{"compound": "silver magnesium germanide (Ag₄MgGe)", "space_group": "P6̄m2", "method": "SevenNet-l3i5 (machine-learned potential)", "remark": "without LO-TO splitting", "highest zone-center phonon [cm-1]": 241}
{"compound": "sodium cadmium antimonide (NaCdSb)", "space_group": "Pnma", "system": "+2.4% biaxial strain in the (100) plane", "method": "r²SCAN", "energy relative to the unstrained cell [meV/atom]": 7.908, "mean in-plane stress, positive in tension [GPa]": 1.874}
{"compound": "KTlTeCl₆", "space_group": "P4₂/mmc", "system": "at 4.5 GPa", "method": "LDA", "lattice constant a [Å]": 6.637, "lattice constant c [Å]": 9.382, "density [g/cm³]": 4.691, "mean distance to the nearest neighbour [Å]": 2.665, "shortest distance from K to its first shell of neighbours [Å]": 3.312, "longest distance from K to its first shell of neighbours [Å]": 3.321}
{"compound": "platinum zinc arsenide (Pt₃Zn₃As₂)", "space_group": "Pmm2", "method": "GGA-PBEsol", "volume [Å³/atom]": 15.3}
{"compound": "barium strontium hafnium oxide (BaSrHf₂O₆)", "space_group": "Cmmm", "method": "GGA-PBEsol", "remark": "doubtful", "formation energy [eV/atom]": -3.50}
{"compound": "SnPS3", "space_group": "C2/m", "method": "HSE06@PBE", "theoretical smallest direct gap [eV]": 1.720}
{"compound": "Ta-W-Co-Cu compound TaWCo₃Cu", "space_group": "R3m", "method": "GGA-PBEsol", "theoretical band gap [eV]": 0.00}
{"compound": "alpha-CsCl", "system": "+1.5% biaxial strain in the (111) plane, other dimensions held", "method": "GGA-PBEsol", "remark": "without LO-TO splitting", "highest zone-center phonon [cm-1]": 91, "measured": "CsCl (Pm-3m): highest zone-centre phonon = 101 cm⁻¹ (film, far-infrared transmission)"}